Simulation summary

A neutral He interstitial in hexagonal BeO (beryllium oxide) (space group P63/m, #176) (Be-rich environment, 36 atoms per supercell) was studied in HSE06 hybrid DFT, where its E_f equals 0.40 eV. Within DFT (PBEsol), the (11-20) surface of trigonal MgY2S3 (magnesium yttrium sulfide) (space group P-3m1, #164) (7.6 Å thick layer) is found to have an average distance from each atom to its closest neighbor of 2.549 Å, a film thickness (nucleus to nucleus) of 6.083 Å and a shortest interatomic distance of 2.450 Å. Within r2SCAN+rVV10, Fe14AlSi (space group P4/mmm) is found to have a density of electronic states g(E) within roughly 0.4 eV on either side of the Fermi level of 0.581 states/eV per atom, a spin polarization P close to the Fermi level of -38.75 % and a largest local spin magnetic moment μ_spin of 2.800 μ_B. Within HSE06 hybrid DFT, monoclinic Ga3SiCP2N (space group Pm, #6) is found to have a computed bandgap energy of 1.27 eV. trigonal Cd3S2Te(11-20) (space group P3m1, #156) (10.7 Å thick layer) was studied in HISS+SOC, where its computed bandgap energy equals 2.12 eV. Rh-site Ag in rhombohedral Ca2Rh3As (calcium rhodium arsenide) (space group R-3m, #166) (1 of 12 replaced) was studied in DFT-LDA, where its density of electronic states g(E) within roughly 0.4 eV on either side of the Fermi level equals 0.526 states/eV per atom. Within r2SCAN meta-GGA, a (110)-oriented slab of Ti2ZnGe3 (titanium zinc germanide) (approximately 8 Å thick, indexed in the unit cell of the ordered structure) is found to have a density of electronic states g(E) within roughly 0.2 eV on either side of the Fermi level of 0.481 states/eV per atom. The (11-20) surface of MgHg2Zn2Te5 (space group R3m) (8.9 Å film) was studied in HSE06 hybrid DFT, where its surface energy σ equals 0.20 J/m^2. orthorhombic CuGa2AsSe2(110) (space group Cmc21, #36) (11.9 Å thick layer) was studied in LDA+U, where its computed bandgap energy equals 0.63 eV. Within r2SCAN+SOC, a neutral C interstitial in triclinic La6PtSe3S2 (space group P-1, #2) (36-site supercell) is found to have a density of electronic states g(E) within roughly 0.4 eV on either side of the Fermi level of 0.527 states/eV per atom. Within HSE06 hybrid DFT, the (100) surface of tetragonal Ti2Si (titanium silicide) (space group I4/mcm, #140) (12.2 Å thick layer) is found to have a computed bandgap energy of 0.00 eV. Within DFT-LDA, Al substituting for Zn in Y5AgZn2 (space group Fmmm) (1 in 8) is found to have a density of electronic states g(E) within roughly 0.4 eV on either side of the Fermi level of 1.199 states/eV per atom. trigonal intermetallic NbW4Mo (space group P3m1, #156) was studied in HSE06 hybrid DFT, where its computed bandgap energy equals 0.00 eV. tetragonal NaAgIn2Te4 (sodium silver indium telluride) (space group I-42m, #121) was studied in DFT (PBEsol), where its K0 equals 33 GPa. orthorhombic TiSnS2Se2(110) (space group Imm2, #44) (5.1 Å thick layer) was studied in r2SCAN meta-GGA, where its average distance from each atom to its closest neighbor equals 2.400 Å, its film thickness (nucleus to nucleus) equals 4.227 Å and its shortest interatomic distance equals 2.315 Å. Te substituting for P in Ga4PAs3 (space group P-4m2) (1 in 4) was studied in DFT (PBEsol), where its computed largest eigenvalue gap in the neighborhood of the Fermi level equals 0.523 eV and its computed occupied-unoccupied gap equals 0.000 eV. Measurements on Ga4PAs3 (alloy, F-43m) find a band gap of 1.72 eV (film, photoluminescence). AgCdInSe3 (space group Cm) was studied in HSE06 hybrid DFT, where its enthalpy of formation equals -0.61 eV atom⁻¹. The (100) surface of Fe2CoPdNi2 (space group C2/m) (11.3 Å film) was studied in DFT (PBEsol), where its average distance from each atom to its closest neighbor equals 2.399 Å, its film thickness (nucleus to nucleus) equals 9.747 Å and its shortest interatomic distance equals 2.328 Å. Ca substituting for Ba in KBaSb (space group P63/mmc) (1 in 12) was studied in HSE06 hybrid DFT (remark: doubtful: it includes the strain energy of another functional's geometry), where its substitutional energy equals 0.43 eV. tetragonal intermetallic Y5Sn3 (space group I4/mcm, #140) was studied in r2SCAN meta-GGA, where its enthalpy of formation equals -0.82 eV atom⁻¹. In the lab, Y5Sn3 (P63/mcm) shows a formation enthalpy of -582.4 kJ/mol, or -0.7545 eV/atom (calorimetry). Within r2SCAN meta-GGA, cubic intermetallic MgHfRhGa (space group F-43m, #216) is found to have a volume of 16.6 Å³ per atom. cubic RbKNaCuF6 (space group F-43m, #216) was studied in r2SCAN+SOC, where its magnetic moment equals 0.20 μB per atom. The (001) surface of KBr3 (space group P-1) (7.0 Å film) was studied in r2SCAN meta-GGA (remark: doubtful: it includes the strain energy of another functional's geometry), where its surface energy σ equals 0.09 J/m^2. Within r2SCAN+rVV10, a neutral H interstitial in monoclinic Ba2Mn2As2O (space group C2/m, #12) (28-site supercell) is found to have a total spin magnetic moment of the cell of 1 μ_B and a largest local spin magnetic moment μ_spin of 3.816 μ_B.